DFT results

Cd4SnSb in P4/mmm / vdW-DF2 / formation energy 0.04 eV/atom
AlMgNbO₆Sr in F4̄3m, no. 216 / HSE06 / median energy of the optical transitions 10.42 eV
Cu₂LaLuO₂Te₂ in P4mm, no. 99 / MACE-MPA-0 (machine-learned potential) (remark: without LO-TO splitting) / highest zone-center phonon 411 cm-1
lead sesquioxide (Pb₂O₃) in P2₁/c, no. 14 / GGA-PBEsol (remark: doubtful) / static dielectric constant 29.6 [lab value: static permittivity = 15 (powder, 300 K, dielectric measurement)]